At the GFN1-xTB (tight binding) level, wurtzite InN in P63mc (-2.25% biaxial strain in the (0001) plane) (remark: without LO-TO splitting) shows a top zone-centre optical mode of 443 cm-1. Experimentally, InN (F-43m) has a highest zone-centre phonon of 457 cm⁻¹ (film, Raman scattering). At the PET-OMat-S (machine-learned potential) level, MnPtGa in #216 (in the unit cell of MnPtSb) (remark: without LO-TO splitting) shows a top zone-centre optical mode of 143 cm-1. According to WC, Sr4SeS3 in #221 (remark: without LO-TO splitting) has a top zone-centre optical mode of 201 cm-1. According to PET-MAD-S 1.6 (machine-learned potential), KNaI2 in R-3m (+1.5% biaxial strain in the (0001) plane) (remark: without LO-TO splitting) has a top zone-centre optical mode of 147 cm-1. At the MACE-MPA-0 (machine-learned potential) level, Ta3Nb3V2N8 in #156 (remark: without LO-TO splitting) shows a top zone-centre optical mode of 566 cm-1. At the LDA level, rutile SnO2 in P42/mnm (remark: without LO-TO splitting) shows a top zone-centre optical mode of 757 cm-1. As measured, SnO2 (P42/mnm) has a highest zone-centre phonon of 782 cm⁻¹ (rutile, single crystal, B2g, Raman active). According to PET-MAD-S 1.6 (machine-learned potential), LiAlPCl in #186 (remark: without LO-TO splitting) has a top zone-centre optical mode of 557 cm-1. According to PET-MAD-S 1.6 (machine-learned potential), 4H-SiC in P63mc (at 10 GPa) (remark: without LO-TO splitting) has a top zone-centre optical mode of 949 cm-1. In experiments on SiC (3-layer polytype, F-43m) at ambient pressure, the highest zone-centre phonon is 795 cm⁻¹ (Raman).